Computed values

compound	symmetry	system	functional	remark	result	measured
tetragonal ordered CdSn0.5Ge0.5P2	I-4, No. 82	at T = 600 K	r2SCAN	-	frequency ω at which the normalized cumulative κ_L of 100 nm grains reaches 50% 49 1/cm; frequency ω at which the normalized cumulative κ_L of 100 nm grains reaches 90% 112 1/cm	-
monoclinic BiLaO4	C2/c, No. 15	at T = 300 K	r2SCAN	-	frequency ω at which the normalized cumulative κ_L of 100 nm grains reaches 50% 70 1/cm; frequency ω at which the normalized cumulative κ_L of 100 nm grains reaches 90% 279 1/cm	-
rhombohedral ZnPbF6	R-3, No. 148	-	r2SCAN	-	electron Fröhlich coupling constant 3.63; electron polaron binding energy 151 meV; polaronic electron mass 1.5 m_0; Fröhlich polaron coupling constant for holes 8.18; ⟨ħω_LO⟩ 40 meV	-
KYP4O12	C2/c	at 300 K	r2SCAN	-	lattice thermal conductivity κ_L 1.3 W/(m K); κ_lat without phonon-isotope scattering 1.3 W/(m K); κ_lat (grain size 100 nm) 1.2 W/(m K); lattice thermal diffusivity 0.64 mm²/s; heat capacity at constant volume (C_v) 2.04 MJ/(m³ K); mode-heat-capacity-weighted average anharmonic linewidth as a percentage of frequency 4.2	-
cubic manganese(II) hexafluorotitanate	Fm-3m, No. 225	-	r²SCAN+U	-	E above hull 5 meV per atom; calculated density 2.87 g cm⁻³	MnTiF6 (VF3 type, R-3c): density = 3.09 g/cm³ (powder, X-ray density)
luzonite-type In0.25Ga0.75P	P-43m, No. 215	holes in the valence band	HSE06 + spin-orbit coupling	-	max. power factor/τ (T = 300 K) 14 ×10¹⁰ W/(m K² s); max. power factor/τ (T = 600 K) 43 ×10¹⁰ W/(m K² s); max. power factor/τ (T = 900 K) 78 ×10¹⁰ W/(m K² s)	-
tetragonal Ga2InAg3Se6	I-4, No. 82	-	r²SCAN+rVV10	-	mean atomic volume 25.5 Å³/atom	-
triclinic MgBi4O8	P-1, No. 2	-	r2SCAN	-	optical dielectric constant 6.47; ionic dielectric constant ε_ion 40.1; index of refraction (n) 2.54; optical anisotropy Δn 0.225; R (below E_g) 0.190; α_el 30.5 Å³ per formula unit	-
monoclinic C4H8BNaO4	C2/c, No. 15	-	r²SCAN+rVV10 and r²SCAN	-	electron Fröhlich coupling constant 3.72; electron polaron binding energy 167 meV; Fröhlich polaron coupling constant for holes 5.40; stabilisation energy of the hole polaron 247 meV; ⟨ħω_LO⟩ 43 meV	-
NaAlO2	P41212	-	r2SCAN	-	rms atomic displacement of sodium per Cartesian direction at 298 K 0.127 Å; rms atomic displacement of aluminum per Cartesian direction at 298 K 0.073 Å; rms atomic displacement of oxygen per Cartesian direction at 298 K 0.097 Å	-
AgCu2F6	C2/m	-	r2SCAN	may be too low, without LO-TO splitting	high-frequency edge of the phonon DOS 479 1/cm	-
orthorhombic ordered W0.5Mo0.5S2	Cmm2, No. 35	-	r²SCAN + spin-orbit coupling	The undoped crystal's own electrons and holes change the coefficient by 10 μV/K or more up to 10¹⁸ per cm³ at 900 K, and the second set's often at heavier doping and lower temperature too. Those values hang on the gap, and on giving electrons and holes the same relaxation time. r2SCAN usually makes a gap too narrow. HSE06 gives these bands a gap of 1.49 eV	thermoelectric power of the undoped crystal parallel to the a axis at 600 K -53 μV/K; thermoelectric power of the undoped crystal parallel to the a axis at 900 K -33 μV/K; Seebeck coefficient along b at zero doping and T = 600 K 105 μV/K; Seebeck coefficient along b at zero doping and T = 900 K 96 μV/K; S_c (undoped, 600 K) -186 μV/K; S_c (undoped, 900 K) -137 μV/K	-
wurtzite aluminium arsenide	-	-	r2SCAN	-	mean atomic volume 22.9 Å³/atom	AlAs (F-43m): volume = 22.67 Å³/atom (diffraction)
Sr2OTe	P4/nmm	at 600 K	r²SCAN+rVV10	-	Λ_median of heat-carrying phonons 7.5 nm; median group velocity of heat-carrying phonons 1.9 km/s; median lifetime of heat-carrying phonons 3.7 ps	-
monoclinic CrAl3O6	Pc, No. 7	-	r²SCAN+U	-	rms atomic displacement of aluminum per Cartesian direction at 0 K 0.042 Å; rms atomic displacement of chromium per Cartesian direction at 0 K 0.033 Å; rms atomic displacement of oxygen per Cartesian direction at 0 K 0.048 Å	-
monoclinic MnNaRb2O4	P2_1/m, No. 11	-	r²SCAN+U	-	Rb-projected mean phonon frequency 81 1/cm; Na-projected mean phonon frequency 217 1/cm; Mn-projected mean phonon frequency 361 1/cm; O-projected mean phonon frequency 382 1/cm	-
rhombohedral PdCaF6	R-3, No. 148	holes in the valence band	r²SCAN + spin-orbit coupling	The holes are so heavy that they may hop rather than move in bands, which the calculation assumes	Seebeck coefficient S at T = 600 K and doping concentration 1e+18 cm⁻³ 872 μV/K; Seebeck coefficient S at T = 600 K and doping concentration 1e+19 cm⁻³ 674 μV/K; Seebeck coefficient S at T = 600 K and doping concentration 1e+20 cm⁻³ 475 μV/K; Seebeck coefficient S at T = 600 K and doping concentration 1e+21 cm⁻³ 275 μV/K	-
orthorhombic BeHgS2	Pna2_1, No. 33	-	r2SCAN	-	optical dielectric constant 6.55; ionic dielectric constant ε_ion 6.42; index of refraction (n) 2.56; optical anisotropy Δn 0.132; R (below E_g) 0.192; α_el 11.9 Å³ per formula unit	-
SrSi7N10	Pc	at 300 K	r2SCAN	-	third-order force as a percentage of the second-order force for classical thermal displacements 11; percentage contribution of four-phonon processes to the scattering of heat-carrying phonons 8; percent of lattice heat conduction due to interband phonon tunneling 16	-
hexagonal MoHfP	P-62m, No. 189	-	r2SCAN	without LO-TO splitting	ω_max(Γ) 406 1/cm	-
K2GeF6	P-3m1	-	r2SCAN	without LO-TO splitting	ω_max(Γ) 611 1/cm	highest zone-centre phonon = 630 cm⁻¹ (powder, Raman)
layered perovskite TiLaLiO4	-	at T = 300 K	r2SCAN	-	lattice thermal conductivity along the a axis within a single 100 nm grain 5.5 W/(m K); phonon thermal conductivity in the b direction inside one 100 nm grain 5.5 W/(m K); κ_L ∥ c (within one 100 nm grain) 3.4 W/(m K)	-
tetragonal In3Lu5O	I4/mcm, No. 140	-	r2SCAN	-	ħΩ_p 1.6 eV; Fermi-surface rms of the electron group velocity 0.38 ×10⁶ m/s; ω_log 12 meV; α²F(ω)/ω-weighted RMS phonon energy 18 meV; λ⟨ω²⟩ 38 meV²; energy below which phonons contribute 50% of the EPC constant λ 12 meV	-
Y2Be2GeO7	P-421m	-	r2SCAN	signs depend on the cell's orientation	piezoelectric coefficient e14 0.23 C m⁻²; piezoelectric coefficient e36 0.20 C m⁻²	-